Calculated properties

1. B2 AlRu: rSCAN calculated E_gap 0.00 eV; vs observed: band gap 0 eV (metallic, no gap)
2. GeSi5 in I-4m2: GW (G0W0 from PBE) calculated E_gap 1.04 eV
3. SrCaZr2O6 in P4/mmm: PBEsol calculated E_gap 3.24 eV
4. wurtzite MgO, +1.12% shear strain between [1-100] and [11-20]: HSE06@PBE calculated E_gap 5.07 eV; vs observed: unstrained MgO (rocksalt, Fm-3m): band gap 7.77 eV (300 K)
5. TaNbO5 in C2/m, at 6 GPa: HSE06@PBE calculated E_gap 3.78 eV
6. AgNiPI in R3m: PBE calculated E_gap 0.00 eV
7. SnBr2 in Pnma, on the lattice of SnCl2: LDA calculated E_gap 2.39 eV
8. Sn2Ge3Si3 in Pm: PBEsol calculated E_gap 0.00 eV
9. HfMoO5 in Pmn21, at 6 GPa: PBE calculated E_gap 0.61 eV
10. W4Se7Te in Pm, +0.8% biaxial strain in the (001) plane: rev-vdW-DF2 calculated E_gap 0.87 eV
11. TiAs in P63/mmc, -2% biaxial strain in the (0001) plane: PBEsol calculated E_gap 0.00 eV
12. rock-salt InN in Fm-3m: LAK calculated E_gap 0.54 eV; vs observed: InN (P63mc): band gap 0.68 eV (300 K, direct)
13. 3R-MoS2 in R3m, +0.75% biaxial strain in the (0001) plane: GFN1-xTB (tight binding) (remark: doubtful: it relaxed to a cell whose proportions differ from the given one's by over 8%) calculated E_gap 0.95 eV
14. SrTaNb2O6 in Amm2, -1.6% uniaxial strain along [001]: LDA calculated E_gap 0.00 eV
15. CuAu-I AlInAs2, +1.6% uniaxial strain along [110], other dimensions held: HSE06 calculated E_gap 1.26 eV
16. 6H-SiC in P63mc, -1% biaxial strain in the (0001) plane: HSE06@PBE calculated E_gap 2.93 eV; vs observed: unstrained SiC (α (mainly 6H), P63mc): band gap 2.86 eV (298 K)
17. Al2PAs in P3m1: HSE06 calculated E_gap 2.30 eV
18. CuCo2AlO4 in C2/m, at 6 GPa: PBEsol calculated E_gap 0.00 eV
19. Sr2HfZrO6 in P4/mbm, -2.4% biaxial strain in the (001) plane: HSE06@PBE calculated E_gap 5.74 eV
20. HfTiO4 in P-4m2: r2SCAN calculated E_gap 2.82 eV; vs observed: HfTiO4 (orthorhombic, Pbcn): optical gap 3.42 eV (film, annealed, indirect allowed transition, XPS Hf:Ti 0.38:0.62, optical absorption)
21. In2Si2O7 in C2/m, -1% biaxial strain in the (001) plane: PBEsol calculated E_gap 2.92 eV
22. BaPbSn2O6 in P4/mmm, P4/mmm order with 33% unlike pairs: PBE calculated E_gap 0.70 eV
23. In3PAsSb in Imm2, +1.5% biaxial strain in the (100) plane, other dimensions held: HSE06 (remark: doubtful: the step to a band edge, which was taken from another method's bands, may not hold here) calculated E_gap 0.00 eV
24. Hg2ZnTe3 in C2: PBE+D3(BJ) calculated E_gap 0.28 eV
25. Ti2VCu3 in P3m1: r2SCAN calculated E_gap 0.00 eV
26. Ga4P3As in Cm, -1.5% uniaxial strain along [010]: PBEsol calculated E_gap 1.11 eV; vs observed: GaP0.75As0.25 (alloy, F-43m): band gap 2.12 eV (300 K, indirect, single-crystal epitaxial film, optical measurement)
27. ScTaO4 in P-4m2, on the lattice of YTaO4: HSE06 calculated E_gap 4.08 eV
28. W2S3Se in P-3m1, P-3m1 order with 5% unlike pairs: BLYP calculated E_gap 0.86 eV
29. Ag6Al5InO12 in P-31m: r2SCAN calculated E_gap 1.78 eV
30. GaAl2N2Sb in P3m1: LDA calculated E_gap 0.00 eV
31. WMo3S3Se5 in P3m1: PBE+D3(BJ) calculated E_gap 0.64 eV
32. BaTiO3 in Amm2: PBEsol calculated E_gap 2.08 eV; vs observed: BaTiO3 (P4mm): band gap 3.2 eV